First-principles data

Task: estimate the r2SCAN result for Ag2SeS4 (space group P1, No. 1).
Answer: energy of formation 0.04 eV per atom

Task: estimate the r2SCAN+rVV10 result for FeSnAs (space group Pmmn, No. 59).
Answer: energy of formation 0.10 eV per atom

Task: estimate the r2SCAN result for ZnAuF3 (space group P-1, No. 2).
Answer: energy of formation -1.82 eV per atom

Q: What does r2SCAN give for Ta2MoN (space group Amm2, No. 38)?
A: The energy of formation is -0.63 eV per atom.

Task: estimate the r2SCAN result for lautite (CuAsS) (space group Pnma).
Answer: energy of formation -0.24 eV per atom
Experimentally, it has a formation enthalpy of -64.11 kJ/mol (298 K, EMF with Cu+ solid electrolyte).

Q: What does r2SCAN give for AlPO4 (aluminum phosphate) (space group I4/m, No. 87)?
A: The energy of formation is -2.54 eV per atom.
Experimentally, AlPO4 (phase not stated) has a formation enthalpy of -1733.8 kJ/mol (single crystal, 298 K).

Q: What does r2SCAN+rVV10 give for Ag5AlS4 (space group P21)?
A: The energy of formation is -0.38 eV per atom.

Q: What does HSE06 give for SrLa2Re4O12 (space group Pm, No. 6)?
A: The energy of formation is -2.17 eV per atom.

Q: What does r2SCAN+U give for MgNiZrO4 (space group Pnma, No. 62)?
A: The energy of formation is -2.72 eV per atom.

Task: estimate the HSE06 result for Li2BaSiO4 (lithium barium orthosilicate) (space group P63cm, No. 185).
Answer: energy of formation -2.74 eV per atom

Task: estimate the r2SCAN result for Ba6In4NHOF24 (space group P1, No. 1).
Answer: energy of formation -3.25 eV per atom

Q: What does r2SCAN give for Be6C2O3 (space group R-3c, No. 167)?
A: The energy of formation is -0.89 eV per atom.

Task: estimate the r2SCAN result for VCrGe2 (space group Pnma, No. 62) (no spin).
Answer: energy of formation -0.03 eV per atom

Task: estimate the r2SCAN result for CuInSnGeAs4 (space group Pc, No. 7).
Answer: energy of formation -0.15 eV per atom

Task: estimate the r2SCAN result for L21 Fe2VAl.
Answer: energy of formation -0.26 eV per atom

Task: estimate the r2SCAN result for CoAl(B3O7)(OH) (space group Pna21).
Answer: energy of formation -2.27 eV per atom

Q: What does r2SCAN+rVV10 give for MgMoF8 (space group P-1, No. 2)?
A: The energy of formation is -3.02 eV per atom.

Task: estimate the r2SCAN+rVV10 result for MgGe2Bi2 (space group C2/m, No. 12).
Answer: energy of formation -0.02 eV per atom

Q: What does PBEsol give for Mn2VGa (space group Fm-3m, No. 225)?
A: The energy of formation is -0.22 eV per atom.

Q: What does r2SCAN+U give for Cu2O(SeO4) (space group C2/c, No. 15)?
A: The energy of formation is -0.74 eV per atom.

Task: estimate the r2SCAN result for ZnPtO2 (space group Pmn21, No. 31).
Answer: energy of formation -1.03 eV per atom

Task: estimate the r2SCAN result for Ba3Bi2Se6 (space group C2/m, No. 12) (no spin).
Answer: energy of formation -1.42 eV per atom

Task: estimate the r2SCAN result for MgMn2Al (space group Fm-3m).
Answer: energy of formation -0.09 eV per atom

Task: estimate the r2SCAN result for Ca3Fe2Pd2As4 (space group C2/m, No. 12).
Answer: energy of formation -0.83 eV per atom

Task: estimate the r2SCAN+rVV10 result for MnGaAlTe4 (space group P-1, No. 2).
Answer: energy of formation -0.42 eV per atom

Q: What does r2SCAN give for SrCuSb2O5 (space group P-1, No. 2)?
A: The energy of formation is -1.74 eV per atom.

Q: What does r2SCAN give for CaZnUO5 (space group Pca21, No. 29)?
A: The energy of formation is -2.95 eV per atom.

Q: What does r2SCAN give for YScMnNiIr (space group C2, No. 5)?
A: The energy of formation is -0.57 eV per atom.

Task: estimate the r2SCAN result for SrTiO (space group Ibam, No. 72).
Answer: energy of formation -1.92 eV per atom

Q: What does r2SCAN give for Sr3Nb2CS4 (space group P63/mmc, No. 194)?
A: The energy of formation is -1.54 eV per atom.

Q: What does r2SCAN+rVV10 give for Rh2OS2 (space group P21/c)?
A: The energy of formation is -0.64 eV per atom.

Task: estimate the r2SCAN result for PdGaAl (space group R-3m).
Answer: energy of formation -0.54 eV per atom